BeSiN2 (P41212) by DFT-r2SCAN -> volume 9 Å³/atom [expt.: BeSiN2 (Pna21): volume = 8.36 Å³/atom (diffraction)]
ScGa3O6 (R3) by PBE0 -> calculated least direct gap 6.06 eV, calculated band gap with spin-orbit coupling 5.91 eV, density 5.75 g/cm³
ordered Mg0.5Hg0.5Se (Pmn2_1) by r2SCAN+rVV10 -> formation energy -0.8 eV/atom
VBi9O16 (P-4) by DFT-HSE06 -> calculated band gap 3.2 eV
CuAgLa2O2Se2 (Pccm) by DFT-HSE06 -> formation energy -2.2 eV/atom
SnTiBa2O6 (Fm-3m), (2 1 0) slab by DFT-r2SCAN (remark: may be polar) -> surface energy 1.5 J/m2
PdAg2Rb2Te3 (P2_1/m) by r2SCAN+rVV10 -> density 6.17 g/cm³, energy above competing phases 61 meV/atom, cohesive energy 3.09 eV/atom, states at Fermi level 0.32 per eV per atom
SnGeAs (R-3m) by r2SCAN+rVV10 -> shear modulus 31 GPa, Young's modulus 78 GPa
PdYSb (Pnma), (2 1 0) slab by DFT-r2SCAN -> adsorption energy of whole H2 in r2SCAN -0.21 eV
BeMg20Se20S (P1) by HSEsol -> calculated band gap 3.6 eV
Mg2Ba8Li6NF23 (Imm2) by G0W0@r2SCAN -> calculated band gap by G0W0 4.75 eV
NbB (I4_1/amd) by DFT-r2SCAN -> bulk modulus 274 GPa
Li3Zn4GaAl2Si10S10 (C2/m) by r2SCAN+rVV10 -> density 2.81 g/cm³, energy above competing phases 42 meV/atom, cohesive energy 4.14 eV/atom
Pt11Ni13 (I4/mmm) by DFT-r2SCAN -> volume 13 Å³/atom
wurtzite CdTe (P6_3mc) by r2SCAN+rVV10 -> binding energy of a hydrogen-like donor 13.0 meV, orbital radius of a hydrogen-like donor 54.7 Å, static permittivity that screens a point charge 10.1
BeAl2SiN4 (Pc) by DFT-r2SCAN -> electronic permittivity by r2SCAN 4.23
triclinic WCuO4 by r2SCAN+U -> largest atomic moment 0.68 μB, magnetisation 0.00 T, lead of parallel spins over the best other order -14 meV per magnetic atom [expt.: ordered moment = 0.67 μB (triclinic cuproscheelite, for Cu)]
ZnMnKAs2 (I-4m2) by DFT-r2SCAN -> volume 23 Å³/atom
BiSc4IrSb4I30 (P1) by r2SCAN with spin-orbit coupling -> band gap with spin-orbit coupling in r2SCAN 1.58 eV
TeSeO4 (Pmc2_1) by DFT-r2SCAN -> calculated band gap 3.5 eV
Sn7Ir3 (Im-3m), elements: metals by DFT (LDA) -> energy of the cheapest swap of two unlike atoms 3.66 eV
ordered Sr0.5Ca1.5O3 (P4/nmm) by r2SCAN+rVV10 -> density 3.82 g/cm³, energy above competing phases 60 meV/atom, cohesive energy 5.13 eV/atom
Be3ZnCd4S8 (P1) by r2SCAN+rVV10 -> bulk modulus 77 GPa
Mo6Sc2BiLiO24 (P2_1) by DFT-r2SCAN -> calculated band gap 1.6 eV
Sn8Ag2Pt6H (P-1), spin-restricted by DFT-r2SCAN -> volume 20 Å³/atom
WFeSi (F-43m) by DFT-r2SCAN -> shear modulus 136 GPa, Young's modulus 347 GPa
Bi2HgTa4 (I4/mmm) by DFT-r2SCAN -> bulk modulus 52 GPa
TiZn2O4 (I-42d), (1 1 0) slab by band alignment (HSE06, as a correction to r2SCAN+rVV10) (remark: about 1.4 eV less on a face of like energy) -> barrier for holes from CdTe by HSE06 at the most stable face 3.69 eV
TlZr4C2 (P6_3/mmc), point defect V(C)×, carbon-rich environment by DFT-r2SCAN -> formation energy 3.4 eV
AlSi4C4N (Pmn21), (010) surface, another cut by DFT-r2SCAN -> surface energy 2.6 J/m2
ordered RbTe0.5Se1.5 (P2_1/c) by r2SCAN+rVV10 -> volume 36 Å³/atom
AlSiS3 (R-3) by optB86b-vdW -> exfoliation energy 22.9 meV/Å²